Task: estimate the HSE06 hybrid DFT result for NaMgAsO4 [I-4].
Answer: unit-cell edge length a 5.248 Å, c-axis length 7.806 Å, density 2.877 g/cm³ and average nearest-neighbor distance 1.825 Å

Task: estimate the MACE-MPA-0 (machine-learned potential) result for In2Ga3P3Te3 [Pmm2].
Answer: B$_{0}$ 46 GPa

Task: estimate the r2SCAN meta-GGA result for ZnTi$_{2}$Sb$_{3}$ [P-4m2, No. 115].
Answer: density of electronic states g(E) within roughly 0.2 eV on either side of the Fermi level 0.612 states/eV per atom, ħω_p (directional average) 3.468 eV, ab-plane unscreened plasma frequency 3.976 eV, c-axis Drude plasma frequency 2.113 eV, direction-averaged ρλ 17.49 10⁻¹⁶ Ω m² and (ρλ)_ab 13.71 10⁻¹⁶ Ω m²

Task: estimate the WC result for Ga5As4Sb [I-4m2] (remark: doubtful: it includes the strain energy of another functional's geometry).
Answer: enthalpy of formation -0.3 eV/atom

Task: estimate the r2SCAN+D3(BJ)-ATM result for Rb2BaPtO4 [I-4m2].
Answer: mean atomic volume 18 Å3/atom

Q: What does r2SCAN+rVV10 give for zeta′-SnAu$_{5}$ (pressurized to 15 GPa)?
A: The mean atomic volume is 17 Å3/atom.
Experimentally, SnAu5 (R32) at ambient pressure has a volume of 17.88 Å³/atom (diffraction).

Task: estimate the r2SCAN meta-GGA result for TiRhAg2Al8 [P422].
Answer: enthalpy of formation -0.1 eV/atom

Task: estimate the GFN1-xTB (tight binding) result for PtTiS$_{2}$Se$_{2}$ [P-3m1, No. 164] (pressurized to 3 GPa) (remark: doubtful: it relaxed to a cell whose proportions differ from the given one's by over 8%).
Answer: mean atomic volume 17 Å3/atom